compound; space group; case; functional; volume in LDA [Å³ per atom]; formation energy in LDA [eV per atom]; expt.
C15 LaPt₂; Fd-3m; compare: mixture; LDA; 18.98; -1.090; volume 19.58 Å³/atom (diffraction)
SrRh₆As₄ (strontium rhodium arsenide); P-6m2; compare: mixture; LDA; 15.20; -0.667; volume 15.66 Å³/atom (diffraction)
intermetallic YRh₅; P6/mmm; compare: mixture; LDA; 15.97; -0.263; volume 16.38 Å³/atom (diffraction)
CsLaTe₂ (cesium lanthanum telluride); R-3m; compare: mixture; LDA; 40.20; -1.478; -
HfZr₂C₃ (hafnium zirconium carbide); P-3m1; compare: mixture; LDA; 12.31; -0.957; -
Li₃Sc(BO₃)₂; P2₁/c; compare: elements; LDA; 9.16; -2.884; volume 9.69 Å³/atom (293 K, diffraction)